DFT results

copper indium oxide (No. 99), at 3 GPa by SevenNet-0 (machine-learned potential) (remark: doubtful) => mean atomic volume 11.4 Å³/atom [experiment: CuInO2 (R-3m) at ambient pressure: volume = 13.60 Å³/atom (diffraction)]
CdHg3SeTe3 (P4/mmm) by MACE-MPA-0 (machine-learned potential) => ΔE_f -0.11 eV atom⁻¹
HfF2I2 (Cmmm), at 0.5 GPa by vdW-DF-C09 => harmonic average of the effective mass of holes over crystal directions 0.680 mₑ
ordered Cd0.5Zn0.5Br2, ultrathin sheet by DFT (PBEsol) => average nearest-neighbor distance ⟨d_NN⟩ 2.640 Å, thickness between the outermost atoms 3.069 Å, cell length a 3.830 Å, b-axis length 6.689 Å, Br-site bond length averaged over the 3 nearest neighbours 2.687 Å
Rh (Fm-3m) by revPBE => incompressibility 244 GPa [experiment: bulk modulus = 270.4 GPa (298 K, isothermal)]
Hf2Zr2S7Se (No. 8) by r2SCAN meta-GGA => ΔE_f -1.78 eV atom⁻¹
W3NbSi8 (No. 10) by DFT (PBEsol) => ΔE_f -0.48 eV atom⁻¹
Bi6Te5Se (P3m1) by PBE+D3(BJ) => cell length a 4.388 Å, cell parameter along the c axis 23.64 Å, density 8.300 g/cc, average nearest-neighbor distance ⟨d_NN⟩ 3.082 Å, shortest Bi nearest-neighbour distance 3.051 Å, longest center-to-vertex distance in the Bi coordination polyhedron 3.247 Å
Pt3Fe (No. 123), uniaxial strain ε = +1.6% along [100] by DFT-LDA => electronic density of states near the Fermi level (within about 0.4 eV) 1.029 states/eV per atom, maximum atom-resolved spin moment 3.061 μ_B, E(ε) − E(0) 2.582 meV per atom, uniaxial stress (+ tensile, − compressive) 3.805 GPa [experiment: unstrained Pt3Fe (Cu3Au type, Pm-3m): ordered moment = 3.3 μB (for Fe, 0 K, saturation moment)]
Al4Ga4P5As3 (Cm) by DFT (PBE) => harmonic average of the effective mass of holes over crystal directions 0.231 mₑ
ordered Sn0.2Ge0.2Si0.6 (No. 160), (0001) biaxial strain, ε = +1% by GFN1-xTB (tight binding) => E(ε) − E(0) 1.546 meV per atom, half-trace of the in-plane stress tensor (compression negative) 1.155 GPa
ordered W0.25Mo0.75 (No. 10), uniaxial strain ε = +1.2% along [001] by EAM (force field) => mean atomic volume 15.8 Å³/atom
Hf2Ti3NbN6 (No. 12), (001) biaxial strain, ε = +1% by r2SCAN meta-GGA => electronic density of states near the Fermi level (within about 0.4 eV) 0.414 states/eV per atom, E(ε) − E(0) 3.776 meV per atom, half-trace of the in-plane stress tensor (compression negative) 5.992 GPa
CaPb2Zr3O9 (Amm2), -1% uniaxial strain along [010] by MACE-MPA-0 (machine-learned potential) => E(ε) − E(0) 0.802 meV per atom, uniaxial stress (+ tensile, − compressive) -1.699 GPa
Cr3Ge2 (P-6m2) by r2SCAN meta-GGA (remark: without LO-TO splitting) => highest Γ-point phonon frequency 378 cm⁻¹
orthorhombic LaScO3 (Pnma) by DFT (PBE) => electron band mass 1.25 mₑ
Al4P2AsSb (No. 25), uniaxial strain ε = +2% along [010] by r2SCAN meta-GGA => mean atomic volume 23.3 Å³/atom
ZrTi2N3 (P-3m1), at 5 GPa by DFT-LDA => mean atomic volume 9.8 Å³/atom
zinc-blende CdS (F-43m), at 4 GPa by HSE06 hybrid DFT => calculated E_g^dir 2.331 eV [experiment: CdS (sphalerite, F-43m) at ambient pressure: band gap = 2.42 eV (298 K)]
C14 ZrMn2, uniaxial strain ε = -0.75% along [11-20] by DFT (PBEsol) => cell length a 4.865 Å, cell parameter along the c axis 8.109 Å, density 8.085 g/cc, average nearest-neighbor distance ⟨d_NN⟩ 2.546 Å, shortest Mn nearest-neighbour distance 2.368 Å, longest center-to-vertex distance in the Mn coordination polyhedron 2.484 Å [experiment: unstrained ZrMn2 (C14, P63/mmc): a = 5.039, c = 8.25 Å (X-ray diffraction)]
GdRh3B (Pm-3m), -3.6% uniaxial strain along [001], other dimensions held by DFT (PBEsol) => electronic density of states near the Fermi level (within about 0.2 eV) 0.658 states/eV per atom, spin polarisation near the Fermi level 0.14 %, maximum atom-resolved spin moment 6.802 μ_B, E(ε) − E(0) 23.92 meV per atom, uniaxial stress (+ tensile, − compressive) -15.36 GPa
Hf2TiVO8 (P2) by WC (remark: doubtful) => electronic density of states near the Fermi level (within about 0.4 eV) 0.270 states/eV per atom, spin polarisation near the Fermi level 98.93 %
TiCrO2Br2 (Pmm2), on the lattice of TiCrO2Cl2 by DFT-LDA => electronic density of states near the Fermi level (within about 0.2 eV) 0.636 states/eV per atom, spin polarisation near the Fermi level 86.15 %, maximum atom-resolved spin moment 3.062 μ_B
Li2AuAgSn2 (No. 187), (0001) biaxial strain, ε = +2% by rSCAN => calculated energy gap 0.00 eV